Calculated properties

When orthorhombic intermetallic PtPdZn2 in #47 is calculated with PET-MAD-S 1.6 (machine-learned potential) (remark: without LO-TO splitting), the highest phonon wavenumber at q = 0 (without LO–TO splitting) is 206 cm^-1.

When the hexagonal ZnLa2P2Te(11-20) surface in #187 (d_slab = 6.9 Å) is calculated with GGA-PBE, the average nearest-neighbor distance is 2.582 Å, the height difference between the highest and lowest nuclei in the film is 4.532 Å and the min. internuclear distance is 2.205 Å.

When tetragonal tin sulfide SnS2 in #122 is calculated with GGA-PBEsol, the volume per atom is 27.3 Å³ per atom.

When the (001) surface of α-cristobalite SiO2 in P41212 (8.8 Å film) is calculated with HSE06@PBE, the theoretical bandgap is 5.56 eV. Experimentally, bulk SiO2 (phase not stated) has a band gap of 9.0 eV (indirect).

We ran GGA-PBEsol on the trigonal Ga2AlPSb2(11-20) surface in #156 (d_slab = 8.4 Å) and found that its ionization potential is 4.87 eV.

We ran HSEsol on Hf2N2S in P63/mmc and found that its theoretical largest gap near EF is 1.675 eV and its theoretical electronic gap between occupied and empty levels is 1.675 eV.

When Ti5NiPd2Si8 in Pm is calculated with MACE-MPA-0 (machine-learned potential), the incompressibility is 123 GPa.

We ran GGA-PBEsol on a neutral B vacancy in HfTiBN in R3m (28-atom cell) and found that its average outward displacement of the defect's nearest neighbors is 0.069 Å and its largest atomic shift in the host crystal is 0.106 Å.

When the tetragonal CsTlClI(110) surface in #99 (d_slab = 3.4 Å) is calculated with WC, the E_vac − E_CBM is 1.93 eV.

We ran PBE+D3(BJ) on rhombohedral ordered MgSn0.5Ge0.5O3 in #146 and found that its conduction-band effective mass is 0.26 m0.

We ran r²SCAN on rhombohedral PbSnSSe in #160 (remark: doubtful: the gap is so narrow that the bands may be inverted) and found that its conduction-band effective mass is 0.15 m0.

When the neutral sulfur vacancy in hexagonal HfSSe in #187 (24-atom simulation cell, with respect to the elemental phases) is calculated with rev-vdW-DF2 (remark: doubtful: it includes the strain energy of another functional's geometry), the ΔEf is 2.09 eV.

When the monoclinic ordered Ge0.5Si0.5O2(001) surface in #4 (d_slab = 14.3 Å) is calculated with PET-MAD-S 1.6 (machine-learned potential), the surface energy is 1.70 J/m2.

When the (010) surface of VPtNi in Imm2 (3.7 Å film) is calculated with RPBE (remark: doubtful: it includes the strain energy of another functional's geometry), the surface energy is 2.67 J/m2.

We ran MS2 on Au3Cd in Pm-3m and found that its theoretical bandgap is 0.00 eV.

We ran r²SCAN+rVV10 on orthorhombic tin oxide SnO in #31 and found that its theoretical direct band gap is 2.353 eV. As measured, SnO (P4/nmm) has a smallest direct gap of 2.27 eV.

We ran LDA (VWN) on the orthorhombic ordered Zr0.5Ti0.5N(010) surface in #59 (d_slab = 8.8 Å) and found that its theoretical bandgap is 0.00 eV.

We ran PBE+U on a bismuth dopant on a titanium site (site 2 of 2) in tetragonal strontium lead titanium oxide SrPbTi2O6 in #99 (x_Bi = 25%) (remark: doubtful: the moment doesn't fit the electron count, so bands are partly filled on this k-mesh) and found that its net spin magnetisation per cell is 0.641 μB and its largest local spin magnetic moment μ_spin is 0.137 μB.

When the (010) surface of Sc5InN6 in Cmmm (6.8 Å film) is calculated with GGA-PBE, the average nearest-neighbor distance is 2.216 Å, the height difference between the highest and lowest nuclei in the film is 4.733 Å and the min. internuclear distance is 2.177 Å.

When a lanthanum dopant on a strontium site in a sheet of Sr2CuO2I2 (x_La = 12.5%) is calculated with GGA-PBE, the electron work function is 5.37 eV.

We ran rVV10 on the (010) surface of Ti2NbN3 in Immm (8.6 Å film) and found that its electron work function is 3.20 eV.

When the orthorhombic ordered Ba0.5Sr0.5ZnOS(010) surface in #38 (d_slab = 5.8 Å) is calculated with GGA-PBEsol, the E_vac − E_CBM is 2.82 eV.

We ran r²SCAN+D3(BJ)-ATM on the neutral silicon vacancy (next to 1 Ge, 4 Si and 5 W) in orthorhombic W3GeSi5 in #42 (27-atom simulation cell, with respect to the elemental phases) (remark: doubtful: it includes the strain energy of another functional's geometry) and found that its ΔEf is 2.72 eV.

When cubic potassium sodium selenide KNaSe in #216 is calculated with GGA-PBE, the modulus of rigidity (Hill average) is 6.88 GPa, the Hill-averaged Young's modulus is 18.43 GPa and the alloy formation enthalpy from the Fm-3m parent compounds K2Se and Na2Se is 49.98 meV per atom.

When a neutral ruthenium antisite on the iridium site in tetragonal ruthenium iridium oxide RuIrO4 in #113 (supercell of 24 atoms) is calculated with GGA-PBEsol, the N(E) within ~0.4 eV of EF is 0.525 states/eV per atom.

When the wurtzite ZnO(10-10) surface in #186 (d_slab = 8.4 Å) is calculated with r²SCAN, the ionization potential is 5.88 eV. As measured, it has an ionisation energy of 7.82 eV ((10-10) face).

We ran DFT-LDA on the rutile-type MgH2(100) surface (d_slab = 20.1 Å) (remark: doubtful: it includes the strain energy of another functional's geometry) and found that its surface energy is 0.75 J/m2.

We ran SevenNet-0 (machine-learned potential) on the monoclinic ordered AlP0.25As0.5Sb0.25(010) surface in #8 (d_slab = 8.1 Å) and found that its surface energy is 0.55 J/m2.

When the orthorhombic tantalum sulfide Ta2S5(010) surface in #59 (d_slab = 22.5 Å) is calculated with WC (remark: doubtful: it includes the strain energy of another functional's geometry), the surface energy is 0.62 J/m2.

When an atomically thin sheet of tungsten molybdenum sulfide WMo2S6 is calculated with GGA-PBEsol, the theoretical largest gap near EF is 1.726 eV and the theoretical electronic gap between occupied and empty levels is 1.726 eV.

When the monoclinic GaAlO3(001) surface (d_slab = 22.0 Å) is calculated with HSE06@PBE, the ionization potential is 8.14 eV.

When tetragonal scandium manganese aluminum carbide Sc2MnAlC in #123 is calculated with r²SCAN, the volume per atom is 15.3 Å³ per atom.